A substitutional indium impurity at the lead site in Bi₂Pb₂Se₅ [#164] (1 of 8 replaced) was studied in PBE0 (remark: doubtful: the run may have ended in a false, metastable or unconverged electronic or spin state), where its theoretical widest gap near the Fermi level equals 0.740 eV, its theoretical gap between filled and empty levels equals 0.000 eV, its net spin moment of the cell equals 0.500 μB and its largest spin moment on one atom equals 0.146 μB.
Within HISS, a neutral Pd vacancy in IrPd2Te6 [P-31m] (27-atom cell) is found to have a density of states within about 0.4 eV of the Fermi level of 0.246 states/eV per atom.
Within r2SCAN, a neutral Fe-on-Ga antisite in Cr2FeGaN [P4/mmm] (30-atom cell) (remark: doubtful: the cell may not be fully relaxed) is found to have a density of states within about 0.4 eV of the Fermi level of 0.647 states/eV per atom and a spin polarisation near the Fermi level of -19.98 %.
Cd₂Ta₂O₇ (cadmium pyrotantalate) [#12] was studied in SOGGA11-X, where its onset of strong absorption (10 per μm) equals 7.253 eV, its reflectance at 589 nm equals 7.899 %, its refractive index at 589 nm equals 1.782, its extinction coefficient at 589 nm equals 0.000, its refractive index at 193 nm equals 2.090 and its extinction coefficient at 193 nm equals 0.000.
Within r2SCAN, a neutral tellurium vacancy defect in Mg₂TeO₅ [#15] (supercell of 48 atoms) is found to have a theoretical gap between filled and empty levels of 0.607 eV.
The (110) surface of ZnGaBi [F-43m] (4.6 Å film) was studied in PBEsol, where its theoretical band gap equals 0.00 eV.
Within HSE06, TcRb₂Br₂I₄(001) surface [#12] (18.9 Å thick layer) is found to have a theoretical band gap of 0.00 eV.
Ta₂EuO₆ [#123] was studied in r2SCAN, where its density of states within about 0.4 eV of the Fermi level equals 0.991 states/eV per atom, its spin polarisation near the Fermi level equals 93.43 % and its largest spin moment on one atom equals 6.730 μB.
Rhodium on a lattice site in alpha-tin [#227] (1 of 32 replaced) was studied in SOGGA, where its substitution energy equals 1.10 eV.
W2SeTe3 [Pmc21] was studied in rVV10, where its shear modulus (Hill average) equals 29.15 GPa, its Young's modulus (Hill average) equals 71.01 GPa and its Poisson's ratio (Hill average) equals 0.218.
A substitutional scandium impurity at the zirconium site in zircon (ZrSiO₄) (25% Sc doping) was studied in HSE06, where its theoretical widest gap near the Fermi level equals 6.305 eV and its theoretical gap between filled and empty levels equals 0.000 eV. Measurements on undoped ZrSiO4 (I41/amd) find a band gap of 7.1 eV (estimate from synchrotron-excited luminescence spectra).
Cd₂La₂AgKF₁₂ [#174] was studied in PBEsol, where its theoretical band gap equals 2.69 eV.
Within LDA, a substitutional boron impurity at the carbon site (next to 4 Si) in GeSi₂C₂Sn [#25] (1 of 8 replaced) is found to have a density of states within about 0.4 eV of the Fermi level of 0.159 states/eV per atom.
Within PBEsol, Pb₂Na₃Cl₈ [#2] is found to have an energy of formation of -1.35 eV per atom.
A neutral Hf-on-Ni antisite in Hf4NiGe [I422] (24-atom cell, from the pure elements) was studied in PBEsol, where its defect formation energy equals 1.90 eV.
A neutral selenium antisite on the tellurium site in Rb₄SeTe [#166] (supercell of 24 atoms) was studied in PBEsol+D3(BJ), where its theoretical widest gap near the Fermi level equals 1.770 eV and its theoretical gap between filled and empty levels equals 1.770 eV.
MnS₆F₂ [#12] was studied in LDA (remark: not the ground state), where its mean electron mass equals 0.95 electron masses.
Sr₄Ba₂Te₅S [#2] was studied in HSE06, where its elastic Debye temperature equals 208.1 K.
Within LDA, Fe substituting for Co in YCoGa5 [P4/mmm] (1 in 4) (remark: doubtful: it includes the strain energy of another functional's geometry) is found to have a substitution energy of 0.38 eV.
Within PBEsol, Ag₄Ca₃Sr [#25] is found to have a density of states within about 0.4 eV of the Fermi level of 0.554 states/eV per atom.
A substitutional scandium impurity at the strontium site (site 1 of 2) in Sr₆S₅Se [#12] (1 of 24 replaced) was studied in AM05 (remark: doubtful: it includes the strain energy of another functional's geometry), where its substitution energy equals 1.64 eV.
Zn₂Ag₂Sr(100) surface [#129] (4.5 Å thick layer) was studied in optB88-vdW (remark: doubtful: it includes the strain energy of another functional's geometry), where its surface energy equals 0.79 J/m².
Pt₃Cs₂Te₄ [#69] was studied in r2SCAN, where its lattice constant a equals 7.035 Å, its lattice constant b equals 12.19 Å, its lattice constant c equals 14.57 Å, its density equals 7.234 g/cm³, its mean distance to the nearest neighbour equals 2.941 Å and its shortest distance between two atoms equals 2.635 Å.
Within r2SCAN, a neutral interstitial boron atom in La₈Si₅As [#82] (supercell size: 28 atoms, reference: pure elements) is found to have a defect formation energy of 0.63 eV.
Within r2SCAN, Bi₄Sc₅Te [#87] is found to have a theoretical band gap of 0.00 eV.
MnCu6Ga [Amm2] was studied in r2SCAN, where its lattice constant a equals 4.238 Å, its lattice constant b equals 5.146 Å and its lattice constant c equals 8.975 Å.
GaIr₂Ca₂(100) surface [#71] (6.0 Å thick layer) was studied in PBEsol, where its work function equals 3.80 eV.
Within PBEsol, an atomically thin sheet of CuGeO₃ (copper germanate) is found to have an ionization potential of 6.33 eV.
Within r2SCAN, a substitutional lead impurity at the arsenic site in Nb₅TaAsP₅ [#1] (1 of 4 replaced) is found to have a lattice constant a of 3.363 Å, a lattice constant b of 3.378 Å, a lattice constant c of 17.48 Å, a mean distance from the doped site to its 6 nearest neighbours of 2.735 Å and a change in volume per atom of 1.229 %.
AuAg₃O₆ [#1] was studied in PBEsol, where its mean electron mass equals 0.90 electron masses.
A substitutional palladium impurity at the nickel site in Ni₄PtHf [#216] (1 of 16 replaced) was studied in r2SCAN, where its density of states within about 0.4 eV of the Fermi level equals 1.011 states/eV per atom.
A (010)-oriented surface of NaNiO₂ (sodium nickel oxide) [#59] (4.5 Å thick layer) was studied in r2SCAN (remark: doubtful: the average over energy may be far from the value at the Fermi level itself, and can even change the other way), where its density of states within about 0.2 eV of the Fermi level equals 0.374 states/eV per atom.